DFT results

MgZnGe2O6 (space group R3) by HSE06@PBE → calculated bandgap energy 4.5 eV
WMoSe4 (space group Pm) by r²SCAN+rVV10 (remark: doubtful: it includes the strain energy of another functional's geometry) → formation energy per atom -0.7 eV per atom
tetragonal strontium titanate (space group I4/mcm) by MACE-MPA-0 (machine-learned potential) → average volume per atom 12 Å^3/atom [experiment: volume = 11.84 Å³/atom (diffraction)]
(11-20)-oriented NiCoO2 surface (space group R-3m), 5.6 Å thick film by DFT-PBEsol → average nearest-neighbor distance 1.795 Å, slab thickness between the outermost nuclei 4.065 Å, shortest nearest-neighbor distance 1.768 Å
(010)-oriented NbWGe2Si2 surface (space group Amm2), 4.7 Å thick film by DFT-PBE → surface energy 1.7 J m-2
LiNbO3-type InFeO3 (space group R3c), Cd substituting for Fe, 25% Cd by AM05 (remark: not the ground state) → density of electronic states g(E) within roughly 0.4 eV on either side of the Fermi level 0.356 states/eV per atom, spin polarisation near the Fermi level -74.79 %, M_tot per cell 12 μ_B, highest spin moment of any atom 3.947 μ_B
beta-AlGaO3 (space group C2/m) by PBEsol+D3(BJ) (remark: doubtful: it includes the strain energy of another functional's geometry) → formation energy per atom -2.5 eV per atom
(0001)-oriented corundum-type titanium(III) oxide surface, 4.7 Å thick film by DFT-PBE → density of electronic states g(E) within roughly 0.2 eV on either side of the Fermi level 0.666 states/eV per atom